Calculated properties

* Sr₂IrSi₃ (P6/mmm): DFT-r2SCAN computed band gap 0.00 eV
* YMn₂H₆ (F4̄3m): DFT-r2SCAN computed band gap 1.55 eV
* LuBiTa₂O₈ (P2): an optimally tuned hybrid with spin-orbit coupling computed band gap 4.30 eV
* Fe₃GaO₆ (Ima2): r²SCAN+U computed band gap 1.07 eV
* RbRhF₄ (I4/mcm): DFT-HSE06 computed band gap 2.75 eV
* SrAlGeCl (P3m1): DFT-HSE06 computed band gap 1.37 eV
* antifluorite Mg₂Ge: HSEsol computed band gap 0.47 eV [expt.: band gap 0.57 eV (optical indirect gap)]
* RbClO₄ (I4₁/amd): DD-r²SCANH with spin-orbit coupling computed band gap 10.80 eV
* BiB₂O₃F₃ (P1): DFT-HSE06 computed band gap 6.21 eV
* ZnHfTeO₆ (P4₂nm): r²SCANh computed band gap 4.17 eV
* K₂PbGeO₄ (R3m): DFT-r2SCAN computed band gap 3.77 eV
* LiTcN₂ (P6₃/mmc): DFT-HSE06 computed band gap 0.70 eV